{"formula": "scheelite-type NaBiW₂O₈", "sg": "#82", "measured": "NaBiW2O8 (alloy, I41/a): band gap 3.47 eV (optical absorption)", "xc": "HSE06", "theoretical band gap [eV]": 4.31}
{"formula": "SBr₂", "sg": "#9", "xc": "r2SCAN+D4", "formation energy [eV per atom]": 0.06}
{"formula": "lead zinc fluoride Pb₂ZnF₆", "sg": "#64", "xc": "r2SCAN+rVV10", "volume [Å³ per atom]": 13.4}
{"formula": "zirconium cobalt silicide ZrCo₃Si₆", "sg": "#63", "case": "spin polarization neglected", "xc": "PBE", "density [g/cm³]": 5.33, "cohesive energy [eV/atom]": 5.42, "states at Fermi level [per eV per atom]": 0.38}
{"formula": "cesium palladium bromide Cs₃PdBr", "sg": "#63", "xc": "HSE06", "theoretical band gap [eV]": 0.50}
{"formula": "mercury aluminum sulfide HgAl₂S₄", "sg": "#82", "case": "wavelength: 2090", "xc": "crystal optics for second-harmonic generation (r2SCAN+rVV10's bands, shifted to HSE06's gap)", "birefringence at 2090 nm": 0.076, "shortest phase-matched harmonic [nm]": 584}
{"formula": "A15 Zr₃Sn", "xc": "r2SCAN", "bulk modulus [GPa]": 106}
{"formula": "intermetallic Li₄Sn₅Bi₃", "sg": "#160", "xc": "r2SCAN", "magnetic moment [μB per atom]": 0.00}
{"formula": "Be2MoSi2N5", "sg": "P3m1", "xc": "r2SCAN", "remark": "the magnetic order is undecided", "magnetic moment [μB per atom]": 0.10}
{"formula": "manganese tin arsenide MnSnAs₂", "sg": "#122", "xc": "r2SCAN", "largest altermagnetic splitting [eV]": 0.27, "mean altermagnetic splitting [eV]": 0.038, "lead of the best altermagnetic order over the best other [meV per magnetic atom]": 10.9}
{"formula": "rubidium cobalt palladium fluoride Rb₂CoPdF₆", "sg": "#225", "xc": "r2SCANh", "formation energy [eV per atom]": -2.49}
{"formula": "lanthanum hafnium tantalum oxide LaHfTaO₆", "sg": "#149", "xc": "PBE", "magnetic moment [μB per atom]": 0.00}